DFT results

CNTiZr [P4/mmm] | r²SCAN | density of states within about 0.2 eV of the Fermi energy 0.290 states/eV per atom | ⟨vF⟩ 6.888 10⁵ m/s
Al4Hf2Y [I4/mmm], -1.6% (001) biaxial strain | BEEF-vdW (remark: doubtful: the average over energy may be far from the value at the Fermi level itself, and can even change the other way) | density of states within about 0.2 eV of the Fermi energy 0.773 states/eV per atom
Ga3LaRu [I4mm] | r²SCAN | density of states within about 0.2 eV of the Fermi energy 0.554 states/eV per atom
Hf3TiFe2 [Amm2] | rMS-RPBEl | density of states within about 0.2 eV of the Fermi energy 0.902 states/eV per atom | spin polarization near EF -4.82 % | largest atomic spin magnetic moment 0.637 μB
cupric oxide [Cmce], relaxed from Cmce | r2SCAN+rVV10 | density of states within about 0.2 eV of the Fermi energy 0.643 states/eV per atom
rock-salt HgSe [Fm-3m], at 3 GPa | mBEEF | density of states within about 0.2 eV of the Fermi energy 0.495 states/eV per atom | ⟨vF⟩ 6.721 10⁵ m/s
Al3Co2W3 [P-62m], -1.2% (11-20) biaxial strain | SOGGA | density of states within about 0.2 eV of the Fermi energy 0.636 states/eV per atom | strain-induced change in total energy 3.398 meV atom⁻¹ | avg. in-plane stress (+ = tension) -2.975 GPa
C4Nb2Ti3 [C2/m], -2.4% (010) biaxial strain | r²SCAN | density of states within about 0.2 eV of the Fermi energy 0.328 states/eV per atom | strain-induced change in total energy 23.32 meV atom⁻¹ | avg. in-plane stress (+ = tension) -13.66 GPa
Ag3GaSr4 [Pmm2], fixed Sr4Zn3Ga cell | HISS | density of states within about 0.2 eV of the Fermi energy 0.582 states/eV per atom
Bi2CaTl2 [Cmcm] | PBEsol (remark: doubtful) | density of states within about 0.2 eV of the Fermi energy 0.433 states/eV per atom
NbNi [Pmma], under uniaxial strain of +2.4% in the [001] direction, other dimensions fixed | vdW-DF-C09 | density of states within about 0.2 eV of the Fermi energy 1.092 states/eV per atom | ⟨vF⟩ 2.960 10⁵ m/s
Pt6GaGe [I-42m], -0.8% biaxial strain in the (001) plane | PBEsol+SOC | density of states within about 0.2 eV of the Fermi energy 0.597 states/eV per atom
Co4Pt3 [I4/mmm] | r²SCAN | density of states within about 0.2 eV of the Fermi energy 0.858 states/eV per atom | spin polarization near EF -64.44 % | largest atomic spin magnetic moment 2.086 μB
L12 GeMn3 [Pm-3m] | r²SCAN | density of states within about 0.2 eV of the Fermi energy 0.620 states/eV per atom | ⟨vF⟩ 2.933 10⁵ m/s | spin polarization near EF -41.65 % | largest atomic spin magnetic moment 3.195 μB [experiment: ordered moment = 0.87 μB (powder, for Mn, saturation magnetisation per Mn)]
B2 NiMn [Pm-3m], +0.5% biaxial strain in the (001) plane | PBEsol | density of states within about 0.2 eV of the Fermi energy 0.772 states/eV per atom | ⟨vF⟩ 3.305 10⁵ m/s | spin polarization near EF -64.67 % | largest atomic spin magnetic moment 3.419 μB | spin-orbit-induced magnetic anisotropy energy (positive for an easy axis) 0.009 meV atom⁻¹ | uniaxial magnetocrystalline anisotropy constant Ku (positive for easy axis) 0.121 MJ/m³
Al5Rh2Ti [Cm], fixed TiNi2Al5 cell | PBEsol | density of states within about 0.2 eV of the Fermi energy 0.527 states/eV per atom
Al8GaSi [P1] | GAM | density of states within about 0.2 eV of the Fermi energy 0.371 states/eV per atom
BaCuSi2 [Cmcm] | GAM | density of states within about 0.2 eV of the Fermi energy 0.423 states/eV per atom
TaPCl [Cm], +2% biaxial strain in the (001) plane | LDA | density of states within about 0.2 eV of the Fermi energy 0.279 states/eV per atom
As2In3Sb [Immm], ε_biax = +3% in the (001) plane, all other strains zero | r²SCAN | density of states within about 0.2 eV of the Fermi energy 0.576 states/eV per atom | strain-induced change in total energy 18.36 meV atom⁻¹ | avg. in-plane stress (+ = tension) 3.629 GPa
AsIn4 [P-3m1] | PBEsol | density of states within about 0.2 eV of the Fermi energy 0.447 states/eV per atom
B2InNSb2 [P3m1] | r²SCAN | density of states within about 0.2 eV of the Fermi energy 0.075 states/eV per atom | Voigt–Reuss–Hill shear modulus 63.70 GPa | VRH Young's modulus 157.1 GPa | stiffness matrix element C11 202.6 GPa | stiffness matrix element C12 54.44 GPa | stiffness matrix element C13 36.56 GPa
Al3La2Ni4Si [P-4m2], fixed La2Pd4Al3Si cell | rVV10 (remark: doubtful) | density of states within about 0.2 eV of the Fermi energy 0.755 states/eV per atom
Co3Ni4 [I4/mmm], external pressure of 4 GPa | PBEsol | density of states within about 0.2 eV of the Fermi energy 1.067 states/eV per atom | spin polarization near EF -71.34 % | largest atomic spin magnetic moment 1.640 μB
Ge2Os2Pu [I4/mmm] | PBEsol | density of states within about 0.2 eV of the Fermi energy 2.008 states/eV per atom | spin polarization near EF 72.76 % | largest atomic spin magnetic moment 5.036 μB
Al2GeMn [P63/mmc], fixed MnAl2Si cell | r2SCAN-L | density of states within about 0.2 eV of the Fermi energy 0.403 states/eV per atom
CFe2LaSi2Y [Cm], +2.4% strain applied along the [010] axis | r²SCAN | density of states within about 0.2 eV of the Fermi energy 0.440 states/eV per atom | strain-induced change in total energy 5.874 meV atom⁻¹ | σ (uniaxial, tension positive) 4.660 GPa
HfMgPtZn [P42/mmc], +2.4% (001) biaxial strain | mBEEF | density of states within about 0.2 eV of the Fermi energy 0.437 states/eV per atom | strain-induced change in total energy 4.022 meV atom⁻¹ | avg. in-plane stress (+ = tension) 1.176 GPa
Mo4N4V [I4/m] | r²SCAN | density of states within about 0.2 eV of the Fermi energy 0.387 states/eV per atom
As4Te3 [R-3m], +1.2% (0001) biaxial strain | SCAN+rVV10 | density of states within about 0.2 eV of the Fermi energy 0.110 states/eV per atom | strain-induced change in total energy 2.452 meV atom⁻¹ | avg. in-plane stress (+ = tension) 1.317 GPa
Ir2AgRu4 [Imm2], at 2 GPa | PBEsol | density of states within about 0.2 eV of the Fermi energy 0.955 states/eV per atom
CaLaMg6 [P-6m2] | PBEsol+SOC | density of states within about 0.2 eV of the Fermi energy 0.875 states/eV per atom